{"formula": "NiCu3Al4", "sg": "P4/mmm, No. 123", "case": "+1.5% biaxial strain in the (110) plane", "xc": "SCAN", "DOS near E_F (about ±0.2 eV) [states/eV per atom]": 0.239}
{"formula": "Au2PbP2", "sg": "Cmcm, No. 63", "xc": "PET-OMAD-S (machine-learned potential)", "cell volume per atom [Å^3/atom]": 20.6, "experimental value": "volume = 20.64 Å³/atom (diffraction)"}
{"formula": "bronze-phase TiO2", "case": "-3% biaxial strain in the (001) plane", "xc": "PBEsol", "cell volume per atom [Å^3/atom]": 11.5, "experimental value": "unstrained TiO2 (P42/mnm): volume = 10.41 Å³/atom (diffraction)"}
{"formula": "cuprite Cu2O", "case": "-1.5% uniaxial strain along [111]", "xc": "PBEsol", "strain energy per atom [meV per atom]": 0.130, "σ (uniaxial, tension positive) [GPa]": -0.123}
{"formula": "Cd2AsCl", "sg": "P3m1, No. 156", "xc": "PBE", "lowest zone-center optical phonon frequency (negative if imaginary) [cm^-1]": 30.55}
{"formula": "wurtzite AlAs", "xc": "GW (G₀W₀@PBEsol)", "computed minimum vertical band gap [eV]": 2.447, "experimental value": "AlAs (zincblende, F-43m): smallest direct gap = 3.02 eV (300 K, earlier measurement quoted from literature)"}
{"formula": "TiF2Cl2", "sg": "Cmmm, No. 65", "case": "-0.5% biaxial strain in the (010) plane", "xc": "r2SCAN", "remark": "doubtful", "harmonic average of the effective mass of holes over crystal directions [m_0]": 1.501}
{"formula": "Ga2CS", "sg": "P3m1, No. 156", "case": "+3.6% biaxial strain in the (10-10) plane, other dimensions held", "xc": "PET-MAD-S 1.6 (machine-learned potential)", "remark": "without LO-TO splitting", "top zone-centre optical mode [cm^-1]": 609}
{"formula": "Sn8S2Se3Te3", "sg": "Pmm2", "xc": "PBE", "cell volume per atom [Å^3/atom]": 29.8}
{"formula": "TiMoC2", "sg": "P4/mmm", "xc": "r2SCAN", "cell volume per atom [Å^3/atom]": 10.2}
{"formula": "Ta3VSe10", "sg": "Cm, No. 8", "case": "+2% biaxial strain in the (001) plane, other dimensions held", "xc": "PBEsol", "DOS near E_F (about ±0.4 eV) [states/eV per atom]": 0.511, "strain energy per atom [meV per atom]": 5.653, "average in-plane stress (tensile positive) [GPa]": 1.611}
{"formula": "YbSi", "sg": "Cmcm", "xc": "r2SCAN", "DOS near E_F (about ±0.2 eV) [states/eV per atom]": 0.312}